tetragonal LaCuOSe (P4/nmm), (110) plane strained biaxially by -1.5%, remaining dimensions unchanged / PBEsol / mean electron effective mass 0.54 m_e
Ti2NbAl5 (Pmm2) / PET-OMAD-S (machine-learned potential) / formation energy -0.39 eV/atom
BaSrHf2O6 (Amm2) / r2SCAN+rVV10 (remark: doubtful) / hole mass (harmonic mean over directions) 1.239 m_e
trigonal SiGe (P3m1), -0.75% uniaxial strain parallel to [0001] / PET-OMat-S (machine-learned potential) / lowest optical phonon at the zone centre (negative if imaginary) 46.63 cm⁻¹
rhombohedral LaLuAl2O6 (R32), (0001) plane strained biaxially by +2.4%, remaining dimensions unchanged / PBEsol / mean in-plane stress, positive in tension 11.46 GPa
BiSbTe3 (R3m), at 6 GPa / rev-vdW-DF2 (remark: doubtful: the k-mesh, or the interpolation on it, may be too coarse) / density of states within about 0.2 eV of the Fermi level 0.438 states/eV per atom
rhombohedral InGaPAs (R3m) / PBE0 / calculated band gap 1.31 eV
tetragonal HfSn3O8 (I-42m), at 2.5 gigapascals / PBEsol / mean electron effective mass 0.23 m_e
hexagonal CoSi2 (P6/mmm) / GFN1-xTB (tight binding) / energy relative to the fluorite structure 489.3 meV/atom
Hf2SnS6, sheet / WC / calculated band gap 1.04 eV
rhombohedral SbFeO3 (R3m) / PBE+U / calculated band gap 0.82 eV
WZ AlAs, biaxially strained by +3% in the (0001) plane / revPBE+D3(BJ) (remark: without LO-TO splitting) / highest zone-center phonon frequency 363 cm-1; vs measured: unstrained AlAs (zinc blende, F-43m): highest zone-centre phonon = 363 cm⁻¹ (Raman)